w-BN (P63mc), -1% biaxial strain in the (10-10) plane by HSE -> calculated minimum direct band gap 9.891 eV [measured: BN (hexagonal (h-BN), P63/mmc): smallest direct gap 6.4 eV (film, 300 K, photocurrent spectroscopy)]
InSc3Al2N6 (P3m1), on the lattice of InGa3Al2N6 by DFT-LDA -> calculated minimum direct band gap 1.987 eV
Al5GaP6 (#157), +1.6% (0001) biaxial strain by HSE -> calculated minimum direct band gap 2.641 eV
SrZrO3 (Pnma), -1.5% uniaxial strain along [010] by GGA-PBE -> calculated minimum direct band gap 3.871 eV
beta-trisilicon tetranitride (#176), initially P63/m by GGA-PBEsol -> calculated minimum direct band gap 4.379 eV [measured: Si3N4 (Fd-3m): band gap 5.05 eV]
β-GaS (P63/mmc), +4.5% biaxial strain in the (0001) plane by HSE06@PBE -> calculated minimum direct band gap 1.438 eV [measured: unstrained GaS (P63/mmc): smallest direct gap 2.79 eV (powder, diffuse reflectance)]
Pb2SbTaO6 (#38) by vdW-DF -> calculated minimum direct band gap 1.586 eV
ScInGa2O6 (#146), +2.25% (0001) biaxial strain by GW (G₀W₀@PBE) -> calculated minimum direct band gap 3.936 eV
zinc-blende gallium monoarsenide (#216) by B3PW91 -> calculated minimum direct band gap 1.141 eV [measured: band gap 1.4 eV (300 K)]
Y3Sc2AlN6 (#8), (100) plane strained biaxially by +1.6%, remaining dimensions unchanged by r²SCAN -> calculated minimum direct band gap 1.009 eV
CsNbWO6 (Imma), +4.5% biaxial strain in the (100) plane by r²SCANh -> calculated minimum direct band gap 3.849 eV
AlB2N3 (C2/m), at 1 GPa by SCAN -> calculated minimum direct band gap 3.520 eV
HfSi3O8 (#12), in the GeSi3O8 lattice by r²SCAN -> calculated minimum direct band gap 4.287 eV
Ga3AlO6 (#8), (001) plane strained biaxially by +1.6%, remaining dimensions unchanged by GLLB-SC -> calculated minimum direct band gap 4.949 eV [measured: Al0.5Ga1.5O3 (alloy, monoclinic beta, C2/m): band gap 5.15 eV (film, XPS energy loss onset)]
Sc3InN4 (R-3m) by HSEsol -> calculated minimum direct band gap 2.780 eV
Y2Sc2AlInN6 (#10), -3% (001) biaxial strain by mBJ -> calculated minimum direct band gap 1.693 eV
Al6TeSe3S2, 2D sheet, in the Ga6TeSe3S2 lattice by HSE06@PBE -> calculated minimum direct band gap 2.723 eV
Bi4O4TeSe (Cmmm), +2% uniaxial strain along [010] by HSE06@PBE -> calculated minimum direct band gap 1.470 eV
Tl2TeI6 (#225) by MS2 -> calculated minimum direct band gap 1.638 eV [measured: Tl2TeI6 (P21/c): optical gap 1.47 eV (optical)]
Bi5SbSeTe8, 2D sheet, uniaxial strain of +1.5% parallel to the shortest primitive vector by PBE0@PBE -> calculated minimum direct band gap 2.017 eV
rock-salt magnesium monoxide, at a pressure of 3 GPa by PBE0@PBE -> calculated minimum direct band gap 7.503 eV [measured: MgO (Fm-3m) at ambient pressure: band gap 7.83 eV]
AgAlSeS (#24), -2% (001) biaxial strain by HSE -> calculated minimum direct band gap 2.735 eV
Pb2TiSnO6 (Pmm2) by DFT-LDA -> calculated minimum direct band gap 1.791 eV
1T-hafnium(IV) sulfide by PBE+D3(BJ) -> calculated minimum direct band gap 1.785 eV
strontium dibromide (SrBr2) (#225), in the SrCl2 lattice by HSE06@PBE -> calculated minimum direct band gap 5.427 eV
Si2GeO6 (#5), +1% [010] uniaxial strain by optB88-vdW -> calculated minimum direct band gap 4.832 eV
InGa3B4O12 (#155), -0.8% (0001) biaxial strain by GGA-PBE -> calculated minimum direct band gap 2.684 eV
Sr2TiSnO6 (#87) by PBEsol0 -> calculated minimum direct band gap 5.191 eV
Hf3ZrO8 (#115) by PBE0@PBE -> calculated minimum direct band gap 7.088 eV
InGaPAs (#8), -2.25% (001) biaxial strain by TASK -> calculated minimum direct band gap 1.261 eV
Al8PAs7 (#6) by GGA-PBEsol -> calculated minimum direct band gap 1.348 eV
Al2PSb (P3m1) by HSE03 -> calculated minimum direct band gap 0.687 eV